Task: estimate the DFT-r2SCAN result for a neutral Ga vacancy in HgGaAlS3Se [P1] (35-atom cell, from the pure elements).
Answer: ΔEf 4.8 eV

Q: What does DFT-PBEsol give for Ag at the Pd position (Ag_{Pd}) in BaPd2Al3 intermetallic [P6/mmm] (site fraction 1/12)?
A: The substitutional energy is 1.1 eV.

Task: estimate the v2-sregTM result for a (10-10)-oriented surface of Sc3ZnAl3Ge2 (scandium zinc aluminum germanide) [P-62m] (17.6-Å-thick slab).
Answer: D(E) averaged from about 0.2 eV below to about 0.2 eV above EF 0.443 states/eV per atom

Task: estimate the r2SCAN+rVV10 result for As at the S position (As_{S}) in K2Li2SSe [P4mm] (site fraction 1/4).
Answer: cell spin magnetic moment 1 Bohr magnetons and max. atomic spin moment ms 0.461 Bohr magnetons

Task: estimate the DFT-r2SCAN result for WMn4Ru intermetallic [F-43m].
Answer: length of lattice vector a 6.570 Å

Task: estimate the HISS result for a (010)-oriented surface of ZrSnO4 (zirconium tin oxide) [C2/c] (10.6-Å-thick slab).
Answer: calculated band gap Eg 5.8 eV

Q: What does r2SCAN+D3(BJ) give for HfPtSe3Te [Pm]?
A: The Pt–neighbour distance averaged over the 6 closest atoms is 2.599 Å.

Task: estimate the DFT-r2SCAN result for the (100) ordered Hg0.75Zn0.25Te surface [I-42m] (6.4-Å-thick slab) (remark: doubtful: the cells may differ in a second way, such as a distortion that only some of them made, so their differences needn't come from the stated change).
Answer: CBM depth below vacuum 4.2 eV

Q: What does AM05 give for MoAl4 intermetallic [Cm]?
A: The D(E) averaged from about 0.4 eV below to about 0.4 eV above EF is 0.372 states/eV per atom.

Task: estimate the DFT-HSE06 result for the (100) surface of Cu2GeS3 [Imm2] (7.5 Å film).
Answer: calculated lowest direct band-gap energy E_dir 1.016 eV
When bulk Cu2GeS3 (Cc) is measured, the band gap is 1.59 eV (exciton photoluminescence).

Q: What does DFT-HSE06 give for the neutral Cl self-interstitial (Cl_{i}) in FeWO4Cl [P4/nmm] (supercell size: 28 atoms) (remark: not the ground state)?
A: The calculated largest Eg near the Fermi energy is 1.120 eV, the calculated energy separation between the highest filled and lowest empty states is 1.069 eV, the cell spin magnetic moment is 19 Bohr magnetons and the max. atomic spin moment ms is 4.106 Bohr magnetons.

Q: What does DFT-r2SCAN give for BaCa2MgSi2O8 [P-3]?
A: The volume per atom is 12 Å³/atom.
In the lab, it shows a volume of 12.38 Å³/atom (diffraction).